Calculated properties

EAM (force field) run on body-centered cubic V, at 2.5 GPa finished: cell volume per atom = 13.7 Å³ per atom [observed: V (Im-3m) at ambient pressure: volume = 13.85 Å³/atom (300 K, diffraction)]
DFT (PBEsol) run on MgO [#166], +1% biaxial strain in the (0001) plane finished: cell volume per atom = 9.6 Å³ per atom [observed: unstrained MgO (Fm-3m): volume = 9.33 Å³/atom (298 K, diffraction)]
DFT (PBEsol) run on Al2SiO5 [Cmcm] finished: calculated bandgap energy = 5.59 eV [observed: Al2SiO5 (Pnma): band gap = 9.1 eV (single crystal, XPS valence edge plus core-level electron energy loss onset)]
HSE06 hybrid DFT run on ordered Cu₂Cd₀.₅Zn₀.₅SnS₄ [#111], +1% biaxial strain in the (001) plane finished: calculated bandgap energy = 1.06 eV
DFT (PBE) run on rock-salt ScAs [#225] finished: cell volume per atom = 20.7 Å³ per atom [observed: volume = 20.39 Å³/atom (diffraction)]
DFT (PBE) run on HfFe₅Sn₂Ge₂ [#8] finished: net spin moment = 0.84 μB per atom
PBE0 run on CuSbOSe [#160], at 4 GPa finished: calculated bandgap energy = 1.62 eV
HSEsol run on SbScAl₂O₆ [#146] finished: calculated bandgap energy = 3.77 eV
MACE-MPA-0 (machine-learned potential) run on FeCr₂Te₄ [#227] finished: frequency of the lowest Γ-point optical mode (negative values denote imaginary frequencies) = 61.44 cm^-1
DFT-LDA run on h-BN [P63/mmc], +3% biaxial strain in the (0001) plane, other dimensions held finished: calculated E_g^dir = 3.188 eV [observed: BN (hexagonal layered, P63/mmc): smallest direct gap = 6.36 eV (film, 300 K, photocurrent excitation spectroscopy)]
PBE+D3(BJ) run on CuInI₃Br [#8] finished: cell volume per atom = 31.7 Å³ per atom
r2SCAN+rVV10 run on CoCl₂, atomically thin sheet finished: largest on-site spin moment = 2.604 Bohr magnetons
DFT (PBEsol) run on MoTe₂, atomically thin sheet finished: workfunction = 4.55 eV
HSE06@PBE run on ZrSi₂O₆ [#5] finished: calculated bandgap energy = 6.87 eV
DFT (PBE) run on TaWSSe₃ [#6], +3% uniaxial strain along [100] finished: DOS within ~0.4 eV of E_F = 0.322 states/eV per atom
PET-OMat-S (machine-learned potential) run on ScGa₂Al₃N₆ [#156] finished: enthalpy of formation = -1.14 eV atom⁻¹
DFT-LDA run on LiLaVAs₂ [#47], spins ferromagnetic finished: cell volume per atom = 18.5 Å³ per atom
HSE06@PBE run on LaAgOS [#156] finished: calculated E_g^dir = 1.323 eV
DFT (PBE) run on Ga5AlAs6 [C222], +1% biaxial strain in the (001) plane finished: maximum distance from Al to its first-shell neighbors = 2.493 Å, lattice strain Δd/d_0 of the (001) planes = -0.892 %
DFT (PBE) run on La2FeTiO6 [P4/mmm], at 6 GPa finished: net spin moment = 0.33 μB per atom
rVV10 run on AuSb₂GaTe₅ [#164], P-3m1 order with 33% unlike pairs finished: DOS within ~0.4 eV of E_F = 0.439 states/eV per atom, configurational energy (P3m1 ordering taken as zero) = -0.174 meV atom⁻¹
DFT (PBE) run on GeSc2SeTe3 [Imm2] finished: calculated E_g^dir = 0.380 eV
Stillinger-Weber (force field) run on Hg2Zn2S3Se [P3m1] finished: G_Hill = 25.31 GPa, E_VRH = 68.58 GPa, elastic modulus C11 = 114.8 GPa, elastic modulus C12 = 60.74 GPa, elastic modulus C13 = 59.22 GPa, elastic modulus C33 = 120.8 GPa
DFT (PBEsol) run on VO2, sheet finished: spin polarization around the Fermi energy = 99.41 %